First-principles data

We ran optB88-vdW on the Pb$_{4}$GeTe$_{5}$(11-20) surface (R-3m) (8.9 Å thick layer) and found that its ionisation energy is 4.79 eV.
When the Ti$_{4}$RuCoCu$_{2}$(110) surface (P4mm) (4.3 Å thick layer) is calculated with DFT-PBEsol, the work function Φ is 4.32 eV.
When Cs$_{3}$KAu$_{4}$ (Im-3m) is calculated with MS2 (remark: doubtful: the gap is so narrow that the bands may be inverted), the directionally averaged hole effective mass (harmonic mean) is 0.160 m₀.
When lutetium at the lanthanum position (8-fold site) in La$_{3}$Pd$_{2}$Sn$_{4}$ (C2/m) (substitution level 1/12) is calculated with DFT-PBEsol, the substitutional energy is 0.77 eV.
We ran DFT-PBEsol on lead at the indium position in Ag$_{4}$InBi (F-43m) (substitution level 1/4) (remark: doubtful) and found that its substitutional energy is -0.19 eV.
When neutral magnesium on the nickel site (16-fold site) in MgNi$_{3}$ (P-4m2) (Mg-rich limit, 24-atom supercell) is calculated with r2SCAN+rVV10, the formation energy is -1.27 eV.
When Pb$_{2}$SeTe (C2/m) is calculated with DFT (LDA), the calculated smallest direct gap is 0.456 eV. In experiments on PbSe0.5Te0.5 (alloy, Fm-3m), the band gap is 0.3 eV (300 K, optical gap).
When BaCu2In (R-3m) is calculated with PET-OMat-S (machine-learned potential), the volume per atom is 25.3 Å3/atom.